1. Mg2GaSbO6 [R3]: r2SCAN shifted to the HSE06 gap photon energy at which the direct absorption coefficient reaches 1 μm⁻¹ 4.61 eV, theoretical blueshift of the absorption onset from the bandgap 0.15 eV, photon energy at which the direct absorption coefficient reaches 10 μm⁻¹ 5.24 eV, 589 nm absorption coefficient due to k-conserving transitions 0.00 per μm, ideal solar cell efficiency η (thickness L = 0.5 μm, direct absorption) 0.0 %
2. YAu₂Si [Cmcm, No. 63]: r²SCAN volume 19.0 Å³ per atom
3. BaEuAg₂S₂F₂ [P4mm, No. 99]: r²SCAN Eu magnetic moment 6.71 Bohr magnetons
4. CsAlPH [P6₃mc, No. 186]: r²SCAN ΔE_f -0.57 eV per atom
5. Mg₃Mn₃O₄(BO₃)₂ [P1, No. 1]: r2SCAN+U volume 9.8 Å³ per atom; vs experimental value: Mg3Mn3O4(BO3)2 (P21/m): volume = 9.76 Å³/atom (diffraction)
6. MnAu₆Zn₂ [C2/c, No. 15]: r²SCAN density of electronic states at ε_F 0.23 per eV per atom
7. Rb₂MnZr₃O₈ [R3m, No. 160]: r2SCAN+U shortest Zr–O bond length 2.09 Å, shortest Mn–O bond length 2.11 Å, shortest Rb–O bond length 2.75 Å
8. Pd4CuGaAs [P4/mmm]: r²SCAN magnitude of the Ga quadrupole coupling constant 10.8 MHz, highest Ga NQR frequency 5.42 MHz, EFG V_zz (As) 1.66 ×10²¹ V/m², asymmetry parameter of the electric field gradient at As 0.00, magnitude of the As quadrupole coupling constant 12.5 MHz, highest As NQR frequency 6.24 MHz
9. Y₂MgRu [P4/mmm, No. 123], 99Ru Mössbauer resonance: r²SCAN isomer shift (IS) at the Ru site relative to Ru metal -0.07 mm/s, Ru quadrupole coupling constant 0.29 mm/s, EFG V_zz (Ru) 3.80 ×10²¹ V/m², asymmetry parameter of the electric field gradient at Ru 0.00
10. TiFeP [P6̄2m, No. 189]: r²SCAN (remark: metallic, and in good metals electrons carry most of the heat) K/G 1.55, speed of longitudinal sound waves 7.60 km/s, shear-wave speed c_s 4.48 km/s, mean acoustic wave velocity 4.96 km/s, Debye temperature 636 K, κ_ph,min 1.7 W m⁻¹ K⁻¹
11. CoCuSn₄ [C2/c, No. 15]: r²SCAN net magnetic moment μ 0.00 μB per atom
12. Mn2RuZnN [P4/mmm]: r²SCAN magnitude of the Ru quadrupole coupling constant 43.6 MHz, highest Ru NQR frequency 13.1 MHz, EFG V_zz (Zn) 2.03 ×10²¹ V/m², asymmetry parameter of the electric field gradient at Zn 0.00, magnitude of the Zn quadrupole coupling constant 6.00 MHz, highest Zn NQR frequency 1.80 MHz